First-principles data

Within r²SCAN, KLiAgVTe4 (I-4) (remark: without LO-TO splitting) is found to have a highest zone-center phonon frequency of 298 cm-1. Within PET-MAD-S 1.6 (machine-learned potential), InGaBi2 (I-42d) (remark: without LO-TO splitting) is found to have a highest zone-center phonon frequency of 176 cm-1. Within GGA-PBEsol, Mg4ZnGa (I422) (remark: without LO-TO splitting) is found to have a highest zone-center phonon frequency of 247 cm-1. Within r²SCAN, Ca4YScS6 (C2/m) (on the lattice of Ca4YScSe6) (remark: without LO-TO splitting) is found to have a highest zone-center phonon frequency of 247 cm-1. Within GGA-PBEsol, Hf3VCN3 (I4mm) (remark: not the ground state; without LO-TO splitting) is found to have a highest zone-center phonon frequency of 658 cm-1. Pd5SnAs (P4/mmm) was studied in GGA-PBEsol (remark: without LO-TO splitting), where its highest zone-center phonon frequency equals 237 cm-1. wurtzite indium monoarsenide (-1% strain applied along the [11-20] axis) was studied in PET-MAD-S 1.6 (machine-learned potential) (remark: without LO-TO splitting), where its highest zone-center phonon frequency equals 211 cm-1. When InAs (P63mc) is measured, the highest zone-centre phonon is 217.2 cm⁻¹ (nanostructure, 78 K, Raman scattering). BaAuSn (P63/mmc) (+1.5% biaxial strain in the (11-20) plane) was studied in HSE (remark: without LO-TO splitting), where its highest zone-center phonon frequency equals 149 cm-1. ZrAg5 (P-62m) was studied in PET-OMAD-S (machine-learned potential) (remark: without LO-TO splitting), where its highest zone-center phonon frequency equals 188 cm-1. W2CoNi (Pmm2) (lattice parameters set to W2RuNi values) was studied in GGA-PBEsol (remark: without LO-TO splitting), where its highest zone-center phonon frequency equals 222 cm-1. Within r²SCAN, CsIBr6 (R-3m) (lattice parameters set to CsICl6 values) (remark: without LO-TO splitting) is found to have a highest zone-center phonon frequency of 194 cm-1. Within PET-MAD-S 1.6 (machine-learned potential), CsK2RbAu2P2 (Pm) (-1% biaxial strain in the (001) plane) (remark: without LO-TO splitting) is found to have a highest zone-center phonon frequency of 298 cm-1. Within optB88-vdW, Sc2SeI4 (I4/mmm) (remark: without LO-TO splitting) is found to have a highest zone-center phonon frequency of 137 cm-1. wolframite-type InVO4 (P2/c) (-1.5% biaxial strain in the (100) plane) was studied in r²SCAN (remark: without LO-TO splitting), where its highest zone-center phonon frequency equals 836 cm-1. In the lab, unstrained InVO4 (Cmcm) shows a highest zone-centre phonon of 918 cm⁻¹ (Raman). Within PET-MAD-S 1.6 (machine-learned potential), Ti2SiGe3 (P3m1) (on the lattice of Sn2SiGe3) (remark: without LO-TO splitting) is found to have a highest zone-center phonon frequency of 323 cm-1. Within MACE-MPA-0 (machine-learned potential), B19 VPt (Pmma) (+1.6% uniaxial strain along [010]) (remark: without LO-TO splitting) is found to have a highest zone-center phonon frequency of 213 cm-1. TaPt (Cmcm) was studied in PET-OMAD-S (machine-learned potential) (remark: without LO-TO splitting), where its highest zone-center phonon frequency equals 191 cm-1. Within PET-OMat-S+D3(BJ) (machine-learned potential), CuGaSeTe (I212121) ((100) biaxial strain, ε = +1.6%) (remark: without LO-TO splitting) is found to have a highest zone-center phonon frequency of 221 cm-1. Within r²SCAN, ordered RbBr0.75I0.25 (Cmmm) (remark: without LO-TO splitting) is found to have a highest zone-center phonon frequency of 96 cm-1. Hg3Zn2SeTe4 (R3m) was studied in GGA-PBEsol (remark: without LO-TO splitting), where its highest zone-center phonon frequency equals 186 cm-1. OsPdP (F-43m) was studied in HSE (remark: without LO-TO splitting), where its highest zone-center phonon frequency equals 340 cm-1. SrTi2C2 (I4/mmm) (lattice parameters set to SrMn2C2 values) was studied in MACE-MPA-0 (machine-learned potential) (remark: without LO-TO splitting), where its highest zone-center phonon frequency equals 563 cm-1. PbZrP2O8 (P-3m1) was studied in GGA-PBEsol (remark: without LO-TO splitting), where its highest zone-center phonon frequency equals 1156 cm-1. Within GGA-PBEsol, Rb2PdF6 (P-3m1) (lattice parameters set to K2PdF6 values) (remark: without LO-TO splitting) is found to have a highest zone-center phonon frequency of 594 cm-1.